How well do first-principles methods describe Nd4Ni3O8 (I4/mmm)?

### Volume
| source | value | notes |
|---|---|---|
| r2SCAN+U | 13.22 Å³/atom | calculated |
| measured | 12.94 Å³/atom | diffraction |
| measured | 12.92 Å³/atom | diffraction |